Q: What does DFT (PBEsol) give for lanthanum lutetium oxide (LaLuO₃) (P3m1) (remark: doubtful: it includes the strain energy of another functional's geometry)?
A: The formation energy per atom is -3.6 eV per atom.

Task: estimate the SevenNet-l3i5 (machine-learned potential) result for Ge₂Sb₂Se₂Te₃ (Cm) (-0.75% biaxial strain in the (100) plane).
Answer: E(ε) − E(0) 0.849 meV/atom and mean in-plane normal stress in the tension-positive convention -0.617 GPa

Q: What does DFT (PBEsol) give for B2 TiFe (remark: without LO-TO splitting)?
A: The highest-frequency Γ mode without LO–TO splitting is 252 cm^-1.

Q: What does rev-vdW-DF2 give for Ge₃Si₅C₅Sn₃ (P3m1)?
A: The formation energy per atom is 0.4 eV per atom.

Q: What does DFT (PBE) give for Ta₃VO₁₀ (Pm) (-1% uniaxial strain along [010])?
A: The length of lattice vector a is 3.932 Å, the lattice parameter b is 3.779 Å, the c is 12.89 Å, the ρ_calc is 6.536 g/cm³, the average nearest-neighbour interatomic distance is 1.853 Å and the distance from oxygen to the closest atom in its first coordination shell is 1.608 Å.

Q: What does DFT (PBEsol) give for AgNi₃In₂ (P6̄m2)?
A: The formation energy per atom is 0.0 eV per atom.

Q: What does DFT (PBE) give for C54 titanium disilicide (Fddd) (+1.2% uniaxial strain along [010])?
A: The E(ε) − E(0) is 1.783 meV/atom and the σ_uniaxial (tensile > 0) is 3.486 GPa.

Q: What does MACE-MPA-0 (machine-learned potential) give for Ti₂NbVO₈ (Cmm2) (at 3 GPa)?
A: The V/N is 11 A^3/atom.

Q: What does DFT (PBEsol) give for rubidium hydrosulfide (RbHS) (P2₁/m) (on the lattice of KHS)?
A: The average nearest-neighbour interatomic distance is 1.876 Å and the average Rb-site bond length (10 nearest neighbors) is 3.161 Å.

Task: estimate the DFT (PBE) result for Ge2SiC (Pmm2) (+2% uniaxial strain along [010], other dimensions held).
Answer: lowest ω_opt(Γ) (< 0 if imaginary) 126.7 cm^-1

Task: estimate the DFT-LDA result for In₃NSb₂ (Immm) (at 1.5 GPa).
Answer: V/N 22 A^3/atom

Task: estimate the r2SCAN meta-GGA result for spinel MgTi₂O₄ (-0.8% biaxial strain in the (001) plane).
Answer: mean density of states in a window of roughly ±0.4 eV centred on EF 0.575 states/eV per atom, E(ε) − E(0) 1.070 meV/atom and mean in-plane normal stress in the tension-positive convention -1.799 GPa

Measurements on OsB2 (Pmmn) find a melting point of 2140 K (roughly).
Task: estimate the r2SCAN meta-GGA result for orthorhombic OsB2 (Pmmn).
Answer: mean density of states in a window of roughly ±0.2 eV centred on EF 0.186 states/eV per atom and melting temperature 2131 K

Q: What does r2SCAN meta-GGA give for LaYSc₂O₆ (P3̄m1) (-1.5% biaxial strain in the (0001) plane, other dimensions held)?
A: The average nearest-neighbour interatomic distance is 2.103 Å, the distance from yttrium to the closest atom in its first coordination shell is 2.294 Å and the d_max from Y to its first coordination shell is 2.294 Å.

Q: What does PET-OMAD-S+D3(BJ) (machine-learned potential) give for ordered GaP₀.₅As₀.₅ (P3m1) (remark: without LO-TO splitting)?
A: The highest-frequency Γ mode without LO–TO splitting is 353 cm^-1.

Q: What does DFT (PBE) give for RuCo₃Si₈ (C2/m) (remark: doubtful: it includes the strain energy of another functional's geometry)?
A: The formation energy per atom is -0.4 eV per atom.